Hf3H8 (R-3m), spin-orbit: if heavy / Eliashberg theory (on r2SCAN's linear response, with PBEsol's spin-orbit correction) / superconducting critical temperature T_c from the isotropic Eliashberg equations 0.8 K / T_c (anisotropic Eliashberg, r2SCAN, any SOC correction included) 3.2 K / λ_e-ph 0.49 / r2SCAN logarithmically averaged phonon energy ħω_log, with the spin-orbit coupling correction if any 18.8 meV / γ (r2SCAN, with SOC correction if any) 7.60 mJ/(mol K²) / defect-free London length λ_L calculated with r2SCAN, including the spin-orbit correction if any 73 nm
ScTc2 (Fd-3m), spin-orbit: if heavy / isotropic Eliashberg theory in r2SCAN / superconducting critical temperature T_c from the isotropic Eliashberg equations 13.1 K [measured: ScTc2 (P63/mmc): superconducting temperature = 10.9 K]
Mo2TiC2 (R-3m), spin-orbit: if heavy / isotropic Eliashberg theory in r2SCAN / superconducting critical temperature T_c from the isotropic Eliashberg equations 12.8 K
Ga3Zn5Ba2 (Amm2), spin-orbit: if heavy / isotropic Eliashberg theory in r2SCAN / superconducting critical temperature T_c from the isotropic Eliashberg equations 1.5 K